HSE06+D3(BJ) run on C2H6N4Se2 in P21/c, +0.5% biaxial strain in the (001) plane finished: mean atomic volume = 11.2 Å^3/atom
PET-MAD-S 1.6 (machine-learned potential) run on C3H9Br2IS in C2/c, at 2 GPa finished: mean atomic volume = 13.2 Å^3/atom; vs experiment: C3H9Br2IS (C2/c) at ambient pressure: volume 15.46 Å³/atom (293 K, diffraction)